With rev-vdW-DF2, we obtain for a neutral Bi-on-Sb antisite in GeBi2Sb2Te7 (space group P-3m1) (36-atom cell) an average outward displacement of the defect's nearest neighbors of 0.046 angstrom and a greatest distance moved by any host atom of 0.068 angstrom.
With SevenNet-0 (machine-learned potential), we obtain for the barium tin ruthenium oxide Ba₃SnRu₂O₉ (space group P-3m1, #164) an arithmetic mean of the Voigt and Reuss shear moduli of 61.38 GPa, a VRH-averaged elastic modulus E of 160.2 GPa, a highest zone-center phonon frequency of the computed cell of 678.1 1/cm and an enthalpy of mixing ΔH_mix from the Pm-3m end members BaSnO₃ and BaRuO₃ of 20.60 meV per atom.
With HSE, we obtain for the (11-20) surface of 6R-CaGe2 (space group R-3m) (8.0 Å film) a work function φ of 3.62 eV.
With GGA-PBEsol, we obtain for the (11-20) surface of copper chromium selenide CuCrSe₂ (space group R3m, #160) (t_film = 7.4 Å) a net magnetic moment μ of 0.75 Bohr magnetons per atom.
With GGA-PBEsol, we obtain for a (111)-cut slab of Pd (around 13 angstroms thick, outermost palladium swapped out for platinum) an avg. NN distance rNN of 2.734 angstrom, a separation of the outermost nuclei along the surface normal of 11.24 angstrom and a substituent–host nearest-neighbor distance in the film of 2.772 angstrom.
Calculations on a 2D form of hafnium zirconium sulfide Hf₃ZrS₈ (space group C2/m, #12) (1 layer thick) with vdW-DF-cx yield a VBM depth below vacuum of 6.31 eV.
Calculations on Cs₃P₂Br₄Cl₅ (space group P1, #1) with GGA-PBEsol yield an E_f of -1.25 eV/atom.
Calculations on a substitutional Pd impurity at the Ru site (PdRu) in intermetallic RuCoNiAl₃ (space group P3m1, #156) (x_Pd = 16.7%) with GGA-PBE yield a lattice constant a of 4.134 angstrom, a c-axis lattice parameter of 5.072 angstrom, a mean distance between the dopant and its 8 nearest neighbours of 2.574 angstrom and a change in average atomic volume of 0.563 %.
With r²SCAN+rVV10, we obtain for a 2D form of CrSBr (space group Pmmn, #59) (2L) a maximum site-projected spin moment of 2.779 Bohr magnetons.
With WC, we obtain for rock-salt ZrN (space group Fm-3m) a DOS near EF (about ±0.2 eV) of 0.338 states/eV per atom and a ⟨vF⟩ of 10.10 10⁵ m/s.
With GW (G₀W₀@PBE), we obtain for TiBr2Cl2 (space group C2) a theoretical Eg of 3.88 eV.
With PBE+D4, we obtain for a neutral vacancy on the N sublattice (VN) in willemite-II Si₃N₄ (28-atom host supercell) a net μ_spin per cell of 0.999 Bohr magnetons and a maximum site-projected spin moment of 0.093 Bohr magnetons.
Calculations on the hafnium titanium oxide HfTiO₄ (space group C2/m, #12) with GGA-PBEsol (remark: doubtful) yield an E_f of -3.36 eV/atom. As measured, HfTiO4 (orthorhombic alpha-PbO2 type, disordered, Pbcn) has a formation enthalpy of -2034 kJ/mol (powder, 298 K, oxide-melt solution calorimetry with tabulated oxide enthalpies).
With GGA-PBEsol, we obtain for a substitutional Li impurity at the Zn site (LiZn) in magnesium cadmium zinc oxide Mg₂CdZnO₄ (space group Pm, #6) (1 in every 4, with -1% equibiaxial strain parallel to (001) in the ordered crystal's frame) a lattice constant a of 5.273 angstrom, a unit-cell parameter b of 3.291 angstrom, a c-axis lattice parameter of 5.874 angstrom, a mean distance between the dopant and its 4 nearest neighbours of 2.041 angstrom and a change in average atomic volume of -0.129 %.
Calculations on In3AlGa2S3Se3 (space group Cm) with PBE+D3(BJ) yield an E_f of -0.58 eV/atom.
With PBE+D3(BJ), we obtain for the (11-20) surface of Cd2SSe (space group P3m1) (6.3 Å film) a theoretical smallest valence-to-conduction band gap at the same k-point of 1.963 eV.